{"formula": "rock-salt LaSb", "case": "biaxially strained by -1% in the (001) plane", "xc": "LDA", "average electron speed at the Fermi level [10⁵ m/s]": 5.924, "E_strained − E_unstrained [meV per atom]": 3.598, "average in-plane stress (σ_xx + σ_yy)/2 (tensile > 0) [GPa]": -1.793}
{"formula": "TaMoN2", "sg": "No. 194", "xc": "r2SCAN+SOC", "cell volume per atom [Å^3/atom]": 10.4}
{"formula": "Al3PAs2", "sg": "No. 156", "case": "+2% (10-10) biaxial strain, out-of-plane dimension fixed", "xc": "PBEsol", "hole eff. mass (directional harmonic avg.) [mₑ]": 0.259, "E_strained − E_unstrained [meV per atom]": 9.683, "average in-plane stress (σ_xx + σ_yy)/2 (tensile > 0) [GPa]": 3.404}
{"formula": "hexagonal CrSi2", "lab value": "highest zone-centre phonon 456 cm⁻¹ (single crystal, 295 K, circularly polarised Raman)", "xc": "PET-OMAD-S (machine-learned potential)", "remark": "without LO-TO splitting", "ω_max(Γ) [1/cm]": 467}
{"formula": "MgO", "sg": "Fm-3m", "case": "+2% biaxial strain in the (111) plane", "xc": "PBE", "E_strained − E_unstrained [meV per atom]": 8.591, "average in-plane stress (σ_xx + σ_yy)/2 (tensile > 0) [GPa]": 6.867}
{"formula": "InP", "case": "under uniaxial strain of -0.75% in the [001] direction", "xc": "PET-OMat-S (machine-learned potential)", "E_strained − E_unstrained [meV per atom]": 0.202, "uniaxial stress σ (positive in tension) [GPa]": -0.357}
{"formula": "perovskite KTaO3", "case": "biaxially strained by +0.75% in the (001) plane", "lab value": "unstrained KTaO3 (Pm-3m): volume 12.69 Å³/atom (298 K, diffraction)", "xc": "PBEsol", "cell volume per atom [Å^3/atom]": 12.9}
{"formula": "TiSiSe", "sg": "No. 129", "xc": "r²SCAN", "remark": "doubtful: it relaxed to a cell whose proportions differ from the given one's by over 8%", "cell volume per atom [Å^3/atom]": 17.0}